First-principles data

compound	symmetry	system	experimental value	method	remark	result
rhombohedral Ge₃Ga₂Te₆	R3m	+3% biaxial strain in the (0001) plane, other dimensions held	-	rev-vdW-DF2	-	N(E) within ~0.4 eV of E_F 0.350 states/eV per atom; strain energy 15.35 meV atom⁻¹; average in-plane normal stress (+ tensile, − compressive) 2.828 GPa
tetragonal barium titanate	-	+1% biaxial strain in the (001) plane	-	rigid-ion Morse (force field)	doubtful	strain energy 1.614 meV atom⁻¹; average in-plane normal stress (+ tensile, − compressive) 2.016 GPa
trigonal Pb₅Sn₂Si	P3m1	-	-	DFT (PBEsol)	-	N(E) within ~0.2 eV of E_F 0.310 states/eV per atom
rhombohedral Hf₇CN₆	R3̄m	+2% biaxial strain in the (0001) plane	-	PET-OMat-S (machine-learned potential)	-	strain energy 12.49 meV atom⁻¹; average in-plane normal stress (+ tensile, − compressive) 8.393 GPa
monoclinic Cr₃MoO₈	P2/m	-	-	DFT (PBE)	-	N(E) within ~0.4 eV of E_F 0.320 states/eV per atom; spin polarization near the Fermi level 66.19 %; maximum local spin moment 2.497 μB
monoclinic Zn₄CdMg₃O₈	Pm	+2% uniaxial strain along [001]	-	DFT (PBEsol)	-	longest Mg bond length in the first coordination shell 2.010 Å; average Poisson strain -0.655 %
trigonal potassium hexafluorogermanate	-	+0.75% uniaxial strain along [0001]	-	DFT (r2SCAN)	doubtful	harmonic mean of the directional hole effective masses 6.527 mₑ
alpha-tantalum hemicarbide	P3̄m1	-1% biaxial strain in the (0001) plane	unstrained Ta2C (P-3m1): volume = 13.77 Å³/atom (293 K, diffraction)	PET-OMat-S (machine-learned potential)	-	average volume per atom 14 A^3/atom
FeI₂ (iron(II) iodide)	-	freestanding sheet, +2.4% biaxial strain in its plane	-	DFT (PBE)	-	N(E) within ~0.2 eV of E_F 1.204 states/eV per atom; spin polarization near the Fermi level -100 %; maximum local spin moment 3.469 μB; strain energy 6.962 meV atom⁻¹; average in-plane stress (tensile positive) 0.915 N/m
monoclinic CrNaTeS₄	P2/m	-	-	DFT (PBE)	-	maximum local spin moment 2.860 μB
cubic Cs3AlF6	Fm-3m	-0.5% uniaxial strain along [110]	-	PBE0@PBE	-	calculated direct band gap 9.607 eV
IrCo3Si4	R3	+2% uniaxial strain along [0001]	-	SevenNet-0 (machine-learned potential)	-	strain energy 2.835 meV atom⁻¹; uniaxial normal stress (compression negative) 3.817 GPa
hexagonal gadolinium oxide	P3̄m1	+2% biaxial strain in the (0001) plane, other dimensions held	-	DFT (r2SCAN)	-	harmonic mean of the directional hole effective masses 1.022 mₑ; maximum local spin moment 6.754 μB; strain energy 12.28 meV atom⁻¹; average in-plane normal stress (+ tensile, − compressive) 7.130 GPa
cubic potassium tantalate	-	-1.5% uniaxial strain along [111]	KTaO3 (Pm-3m): electron mass = 0.5 m_e (density-of-states, degenerate n-type, Schottky barrier tunnelling)	DFT (PBEsol)	doubtful: the result may have an error that comes from the set-up or the analysis	conduction-band effective mass 0.40 mₑ
monoclinic SnCd₄SiO₈	P2/m	-	-	MACE-MPA-0 (machine-learned potential)	-	bulk modulus B 139 GPa
infinite-layer FeCaO₂	P4/mmm	-	-	HSEsol	-	total magnetic moment per atom 1.0 Bohr magnetons per atom
trigonal MgSnSeTe	P3m1	-	-	PET-MAD-S 1.6 (machine-learned potential)	-	average volume per atom 34 A^3/atom
orthorhombic Na₂SiO₃ (sodium metasilicate)	Cmc2₁	-	-	DFT (r2SCAN)	-	calculated direct band gap 4.967 eV
monoclinic Zn₂As₂O₇ (zinc pyroarsenate)	C2/m	+2% biaxial strain in the (010) plane	-	DFT (PBEsol)	-	harmonic mean of the directional hole effective masses 1.804 mₑ; strain energy 4.057 meV atom⁻¹; average in-plane normal stress (+ tensile, − compressive) 2.953 GPa
tetragonal Mn₂RbAsSe	I4̄m2	-	-	MACE-MPA-0 (machine-learned potential)	not the ground state	softest optical mode frequency at q = 0 (negative if unstable) 16.67 cm-1
trigonal Cu₃NbTi₂	P3m1	at 15 GPa	-	AM05	doubtful: the k-mesh, or the interpolation on it, may be too coarse	N(E) within ~0.2 eV of E_F 0.943 states/eV per atom
tetragonal PdLi₃	I4/mmm	-	-	DFT (PBEsol)	-	ΔE_f -0.3 eV per atom
L10 CuNi	P4/mmm	-	-	EAM (force field)	-	average volume per atom 11 A^3/atom
Ga2TeSe	P3m1	P3m1 order with 33% unlike pairs	GaTe0.5Se0.5 (alloy, monoclinic, C2/m): band gap = 1.8 eV (nanostructure, photoluminescence)	PBE+D3(BJ)	-	calculated electronic band gap 0.2 eV
rhombohedral ordered Ge₁.₅Si₁.₅N₄	R3	-	-	PET-OMat-S+D3(BJ) (machine-learned potential)	without LO-TO splitting	highest optical phonon frequency at Γ 902 cm-1
trigonal AlGa₂N₂P	P3m1	-	-	PET-MAD-S 1.6 (machine-learned potential)	-	ΔE_f -0.6 eV per atom
rock-salt tin selenide	Fm3̄m	-	volume = 27.27 Å³/atom (diffraction)	rSCAN	-	average volume per atom 27 A^3/atom
cubic double perovskite TaPb₂ScO₆	-	-	-	DFT (r2SCAN)	doubtful: it includes the strain energy of another functional's geometry	ΔE_f -2.6 eV per atom
tetragonal Pt₆FeMn	P4/mmm	-	-	PW91	-	N(E) within ~0.2 eV of E_F 0.831 states/eV per atom; spin polarization near the Fermi level 2.62 %; maximum local spin moment 3.788 μB
tetragonal ordered Sn₀.₂₅Si₀.₇₅	P4̄m2	-	-	vdW-DF-cx	-	bulk modulus B 71 GPa
rhombohedral Zn₄Mg₃O₇	R3m	R3m order with 29% unlike pairs	-	DFT (PBEsol)	doubtful: it includes the strain energy of another functional's geometry	ΔE_f -1.9 eV per atom
orthorhombic Ga₂Ni₃Ti₃B	Amm2	+1% biaxial strain in the (001) plane	-	DFT (PBEsol)	-	longest Ga bond length in the first coordination shell 3.013 Å; ε_⊥ (normal to the (001) plane) -0.920 %